DFT results

LaInS2 (space group R-3m), at 1.5 GPa by TM => atomic volume 27.3 Å³/atom
GdAuOS (space group #67) by DFT-PBEsol => maximum atom-resolved spin moment 6.774 Bohr magnetons
scandium zinc aluminum oxide ScZn3AlO6 (space group #160), (11-20)-plane biaxial strain: -1.5% by DFT-HSE06 => calculated smallest valence-to-conduction band gap at the same k-point 3.893 eV, total energy per atom referenced to zero strain 4.572 meV/atom, average in-plane stress (σ_xx + σ_yy)/2 (tensile > 0) -4.108 GPa
otavite (CdCO3) by PET-MAD-S 1.6 (machine-learned potential) => atomic volume 11.5 Å³/atom [experiment: volume = 11.39 Å³/atom (diffraction)]
V2SSe3 (space group #31) by DFT-HSE06 => magnetic moment 0.38 μB/atom
Ti2MnIr2CoAl2 (space group #115) by DFT-r2SCAN (remark: doubtful: the run may have ended in a false, metastable or unconverged electronic or spin state; without LO-TO splitting) => highest Γ-point phonon frequency 364 cm-1
Sr-Zn compound Sr4Zn (space group #139) by PET-OMAD-S (machine-learned potential) => elastic modulus C44 11.86 GPa, ν (Hill average) 0.213, polycrystalline P-wave velocity 2.983 km s⁻¹, polycrystalline transverse sound velocity 1.801 km s⁻¹, Θ_D (elastic) 170.8 K
Mn-Fe-Pt compound Mn2Fe5Pt3 (space group #10) by DFT-PBEsol (remark: doubtful) => density of electronic states g(E) within roughly 0.2 eV on either side of the Fermi level 0.951 states/eV per atom, near-E_F spin polarization 5.14 %, maximum atom-resolved spin moment 2.759 Bohr magnetons